First-principles data

mBEEF predicts that the (11-20) surface of Mg2Pd3Sb (P-3m1) (9.1 Å film) has a density of states within about 0.2 eV of the Fermi level of 0.326 states/eV per atom.

DFT (r2SCAN) gives Mn2LuGe2 (I4/mmm) a density of states within about 0.2 eV of the Fermi level of 0.552 states/eV per atom, a spin polarisation near the Fermi level of -4.32 % and a largest spin moment on one atom of 2.715 μB. Experiment gives Mn2LuGe2 (I4/mmm) an ordered moment of 2.32 μB (polycrystal, for Mn, 2 K, neutron powder diffraction).

hybrid DFT (HSE06) predicts that Zn4LaMg2(100) surface (I4/mmm) (6.9 Å thick film) (remark: doubtful) has a density of states within about 0.2 eV of the Fermi level of 0.669 states/eV per atom.

DFT (r2SCAN) predicts that Bi6AuPd3Sb2(0001) surface (R-3) (11.9 Å thick film) has a density of states within about 0.2 eV of the Fermi level of 0.548 states/eV per atom.

DFT (LDA) predicts that IrRu(110) surface (I41/amd) (8.1 Å thick film) has a density of states within about 0.2 eV of the Fermi level of 1.253 states/eV per atom.

hybrid DFT (HSE06) gives ordered Hf0.5Zr0.5B2(11-20) surface (P6/mmm) (6.3 Å thick film) a density of states within about 0.2 eV of the Fermi level of 0.290 states/eV per atom.

hybrid DFT (HSE06) gives Fe4NbB2(100) surface (Cmmm) (5.0 Å thick film) a density of states within about 0.2 eV of the Fermi level of 0.422 states/eV per atom, a spin polarisation near the Fermi level of 3.35 % and a largest spin moment on one atom of 3.025 μB.

DFT (r2SCAN) predicts that AlRu2W(110) surface (Fm-3m) (8.6 Å thick film) has a density of states within about 0.2 eV of the Fermi level of 0.597 states/eV per atom.